When the Ti-Ga compound Ti₅Ga₄ (P6₃/mcm) (ε_biax = -2.4% in the (0001) plane, all other strains zero) is calculated with PBEsol, the DOS within ~0.4 eV of EF is 1.006 states/eV per atom, the strain-induced change in total energy is 19.25 meV/atom and the mean biaxial stress (tension positive) is -8.909 GPa.
When InAl₃B₂N₆ (P3m1) is calculated with PET-MAD-S 1.6 (machine-learned potential), the minimum optical phonon frequency ω_min at the Γ point (imaginary modes negative) is 72.96 cm^-1.
We ran PET-OMat-S (machine-learned potential) on a nanosheet of tungsten molybdenum sulfide (WMoS₄) (isotropic in-plane strain of +2.25%) (remark: without LO-TO splitting) and found that its ω_max(Γ) is 436 cm^-1.
When Ti2GeO6 (C222) is calculated with PBEsol (remark: doubtful), the effective mass of electrons is 1.59 m0.
When the K-Sr compound K₃Sr (Pm-3m) is calculated with PBEsol, the theoretical energy band gap is 0.0 eV.
We ran PBE on hafnium zirconium titanium oxide (Hf₂ZrTiO₈) (Cmm2) (-3% [100] uniaxial strain, lateral dimensions fixed) (remark: doubtful) and found that its strain-induced change in total energy is 15.99 meV/atom.
When IrCo2NiAl4 (Pmm2) is calculated with PBEsol, the DOS within ~0.2 eV of EF is 0.550 states/eV per atom, the spin polarization near EF is 3.25 % and the max. atomic spin moment ms is 0.229 μB.
When spinel LiV₂O₄ (starting from the Imma phase) is calculated with vdW-DF, the DOS within ~0.4 eV of EF is 0.654 states/eV per atom, the spin polarization near EF is 90.66 %, the max. atomic spin moment ms is 1.411 μB and the relative energy vs. the P21/m polymorph is -58.62 meV/atom.
We ran PBEsol on Cs₂SnI₆ double perovskite (under uniaxial strain of +2% in the [001] direction) and found that its strain-induced change in total energy is 0.312 meV/atom and its axial stress under uniaxial loading (tensile positive) is 0.162 GPa.
When lanthanum lead niobium oxide (LaPb₂NbO₆) (Pmm2) is calculated with LDA (remark: doubtful), the direction-averaged hole mass mh (harmonic mean) is 0.959 m0.
We ran PET-OMAD-S (machine-learned potential) on Ru3Cu (Pmm2) and found that its atomic volume is 13 Å^3/atom.
When rock salt BaO is calculated with revPBE+D3(BJ), the direction-averaged hole mass mh (harmonic mean) is 1.051 m0, the Voigt–Reuss–Hill shear modulus is 37.23 GPa, the polycrystalline Young's modulus (Hill) is 94.96 GPa, the elastic stiffness c11 is 126.1 GPa and the elastic stiffness c12 is 42.66 GPa. When it is measured, the shear modulus is 35.55 GPa (rock salt, single crystal, 298 K, Hill average from single-crystal constants, ultrasonic pulse), the C11 is 122 GPa (cubic, single crystal, 298 K) and the C12 is 50 GPa (experimental value quoted from Madelung's handbook).
When Hf₂Ru₂AsP (P-6) (+2% equibiaxial strain in (0001)) is calculated with LDA, the atomic volume is 15 Å^3/atom.
We ran PBE on BaSrCrBiO₆ (F-43m) and found that its atomic volume is 15 Å^3/atom.
When LaRu3Si2 (P6/mmm) (+3% uniaxial strain along [0001]) is calculated with PBE (remark: without LO-TO splitting), the ω_max(Γ) is 384 cm^-1.
We ran LDA on lithium indium iron oxide (Li₂InFeO₄) (I-4m2) and found that its DOS within ~0.2 eV of EF is 0.561 states/eV per atom, its spin polarization near EF is -74.80 % and its max. atomic spin moment ms is 2.394 μB.
We ran revPBE on strontium palladium arsenide (SrPd₂As₂) (I4/mmm) and found that its DOS within ~0.2 eV of EF is 0.373 states/eV per atom.
When a nanosheet of W₂MoS₃Se₃ (isotropic in-plane strain of +2%) is calculated with PBEsol (remark: doubtful), the conduction band minimum below the vacuum level is 4.1 eV.
We ran PBE on MnFe2 (P-3m1) (+1.5% biaxial strain in the (10-10) plane, other dimensions held) and found that its net spin moment is 1.7 μB/atom.
When scandium indium nitride (ScInN₂) (Pna2₁) is calculated with rev-vdW-DF2, the theoretical energy band gap is 1.9 eV.
We ran PBEsol+U on VZrN2Cl (F222) and found that its net spin moment is 0.0 μB/atom.
We ran PBEsol on MnFeNiO4 (Imma) (at 7.5 GPa) and found that its maximum first-shell bond length around iron is 1.873 Å and its volumetric strain is -3.553 %.
We ran optB88-vdW on Tl₂ClI (Amm2) (-1.6% equibiaxial strain in (001)) and found that its strain-induced change in total energy is 3.086 meV/atom and its mean biaxial stress (tension positive) is -0.894 GPa.
We ran rev-vdW-DF2 on TaMoSTe₃ (P3m1) (under uniaxial strain of -2.4% in the [1-100] direction) and found that its atomic volume is 24 Å^3/atom.